Computed values

In experiments on Tl2TeBr6 (P4/mnc), the volume is 33.10 Å³/atom (diffraction). Within revPBE+D3, Tl₂TeBr₆ (No. 128) (remark: D3 may have made this false) is found to have a V/N of 34.7 Å3/atom.
In experiments on BeH2 (Ibam), the volume is 8.09 Å³/atom (diffraction). alpha-BeH₂ was studied in r²SCAN, where its V/N equals 7.8 Å3/atom.
Experimentally, Bi (R-3m) has a volume of 35.38 Å³/atom (diffraction). rhombohedral Bi (No. 166) was studied in HSEsol, where its V/N equals 34.4 Å3/atom.
Experiment gives PdPb2 (I4/mcm) a volume of 22.95 Å³/atom (diffraction). Within BEEF-vdW, PdPb2 (I4/mcm) is found to have a V/N of 25.4 Å3/atom.
As measured, V3Ge (Pm-3n) has a volume of 13.65 Å³/atom (diffraction). A15-type V₃Ge was studied in PET-OMat (a learned potential that was trained on PBE), at its own relaxed structure and not DFT's, where its V/N equals 13.5 Å3/atom.
As measured, La2O3 (Ia-3) has a volume of 18.62 Å³/atom (diffraction). Within PET-OMat (a learned potential that was trained on PBE), at its own relaxed structure and not DFT's, cubic La₂O₃ is found to have a V/N of 18.5 Å3/atom.
As measured, Cs (Im-3m) has a volume of 111.66 Å³/atom (78 K, diffraction). Cs (No. 225) was studied in AM05, where its V/N equals 118.0 Å3/atom.
Experiment gives KAsSe2 (P1) a volume of 30.79 Å³/atom (diffraction). KAsSe₂ (No. 9) was studied in PBE+D3, where its V/N equals 29.9 Å3/atom.
LiLuF₄ (No. 88) was studied in MS2, where its V/N equals 11.5 Å3/atom.
Experimentally, MnPd (Pm-3m) has a volume of 15.63 Å³/atom (diffraction). MnPd (No. 221) was studied in r²SCAN, where its V/N equals 14.7 Å3/atom.
As measured, MnCO3 (R-3c) has a volume of 10.29 Å³/atom (295 K, diffraction). Within rev-vdW-DF2, rhodochrosite (MnCO₃) (No. 167) is found to have a V/N of 10.2 Å3/atom.
When CsCdAuS2 (Cmme) is measured, the volume is 27.93 Å³/atom (diffraction). Within r²SCAN0, CsCdAuS₂ (No. 67) is found to have a V/N of 28.7 Å3/atom.
Experiment gives Be2C (Fm-3m) a volume of 6.77 Å³/atom (diffraction). antifluorite Be₂C was studied in revTPSS, where its V/N equals 6.8 Å3/atom.
Experimentally, CaTiSiO5 (C2/c) has a volume of 11.43 Å³/atom (diffraction). titanite (CaTiSiO₅) (No. 15) was studied in B3LYP, where its V/N equals 11.8 Å3/atom.
As measured, Mn3B4 (Immm) has a volume of 8.24 Å³/atom (diffraction). Within HSE, Mn₃B₄ (No. 71) is found to have a V/N of 9.0 Å3/atom.
Measurements on CuGaS2 (I-42d) find a volume of 18.72 Å³/atom (diffraction). chalcopyrite CuGaS₂ (No. 122) was studied in LDA, where its V/N equals 17.7 Å3/atom.
Within r²SCAN, EuSe₂ (No. 140) is found to have a V/N of 26.1 Å3/atom.
Experimentally, NaI (Fm-3m) has a volume of 33.90 Å³/atom (diffraction). NaI (Fm-3m) was studied in r²SCAN0, where its V/N equals 33.6 Å3/atom.
As measured, Be2(BO3)(OH) (Pbca) has a volume of 8.27 Å³/atom (diffraction). Be₂(BO₃)(OH) (No. 61) was studied in r²SCAN0, where its V/N equals 8.1 Å3/atom.
Experiment gives CrO2 (P42/mnm) a volume of 9.50 Å³/atom (diffraction). Within r²SCAN+U, rutile CrO₂ is found to have a V/N of 9.5 Å3/atom.
scacchite (MnCl₂) was studied in LDA, where its V/N equals 20.6 Å3/atom.
Experimentally, TlSe (I4/mcm) has a volume of 28.02 Å³/atom (diffraction). Within MACE-MPA-0 (a learned potential that was trained on PBE), at its own relaxed structure and not DFT's, tetragonal TlSe is found to have a V/N of 31.1 Å3/atom.
Measurements on InBr3 (C2/m) find a volume of 30.33 Å³/atom (diffraction). Within GGA-PBE, InBr₃ (No. 12) is found to have a V/N of 37.9 Å3/atom.
As measured, Cr3Ga (Pm-3n) has a volume of 12.58 Å³/atom (diffraction). A15 Cr₃Ga (No. 223) was studied in r²SCAN0, where its V/N equals 15.7 Å3/atom.
Experiment gives Cs3Sb2Br9 (P-3m1) a volume of 37.80 Å³/atom (diffraction). Cs₃Sb₂Br₉ (No. 164) was studied in rev-vdW-DF2, where its V/N equals 37.0 Å3/atom.
Experiment gives Mn2Mo3O8 (P63mc) a volume of 11.48 Å³/atom (293 K, diffraction). iseite (Mn₂Mo₃O₈) was studied in optB86b-vdW, where its V/N equals 11.3 Å3/atom.
SrCu₂O₂ (No. 141) was studied in PBE+D3, where its V/N equals 14.5 Å3/atom.
As measured, BaSnS2 (P21/c) has a volume of 28.57 Å³/atom (diffraction). BaSnS₂ (No. 14) was studied in r²SCAN0, where its V/N equals 29.4 Å3/atom.
In the lab, PbS (Fm-3m) shows a volume of 25.98 Å³/atom (200 K, diffraction). Within PBE0, B1 PbS is found to have a V/N of 26.6 Å3/atom.
Na₆Si₃OS₈ (No. 14) was studied in optB88-vdW, where its V/N equals 21.8 Å3/atom.
When ZrC (Fm-3m) is measured, the volume is 12.98 Å³/atom (298 K, diffraction). Within GGA-PBEsol, rock salt ZrC (No. 225) is found to have a V/N of 12.7 Å3/atom.
Heusler Co2FeGe (Fm-3m) was studied in rVV10, where its V/N equals 12.0 Å3/atom.